Pt3PdSe8 (space group R-3m), +3.6% shear strain between [11-20] and [0001]; vdW-DF-cx; DOS near EF (about ±0.4 eV) 0.169 states/eV per atom
La4ZrN5 (space group I4/m); DFT (PBEsol); E_f -1.47 eV atom⁻¹
Ba3Sc2Bi4 (space group C2/m); WC (remark: doubtful); electron effective mass m* 1.52 m₀
YLu2Sc3Pd6 (space group Immm), +1% uniaxial strain along [001], other dimensions held; HISS; theoretical bandgap 0.00 eV
In4NAs3 (space group P3m1); DFT (PBEsol); mean atomic volume 24.8 Å^3/atom
Ca2AgAuAs2 (space group Pmma); r2SCAN meta-GGA; energy relative to the P-6m2 ordering 4.751 meV/atom
Heusler NbCo2Al (space group Fm-3m), uniaxially strained by -1% along [001]; LDA+SOC; DOS near EF (about ±0.2 eV) 0.770 states/eV per atom; largest on-site spin moment 0.815 μB; largest magnitude of the atomic orbital moment μL 0.031 μB [experiment: unstrained NbCo2Al (Fm-3m): ordered moment = 0.67 μB (for Co)]
WRu2Ni3Al4 (space group P4mm); MVS; spectral reflectance at 589 nm 47.77 %; real refractive index (589 nm) 2.980; k at 589 nm 2.642; real refractive index (193 nm) 1.812; k at 193 nm 2.106
MgMnSe2 (space group P-4m2), biaxially strained by -1% in the (001) plane; TASK; magnetization M 1.25 μB per atom
Cu3AgCd2Si2S4Te4 (space group C2); r2SCAN+D4; theoretical bandgap 0.59 eV
MnFe8Ni3 (space group Pmmm), pressure: 5 GPa; r2SCAN meta-GGA; magnetization M 2.34 μB per atom
SrC4O4 (space group I41/amd); MACE-MPA-0 (machine-learned potential); single-crystal elastic constant C44 5.82 GPa; VRH Poisson's ratio 0.358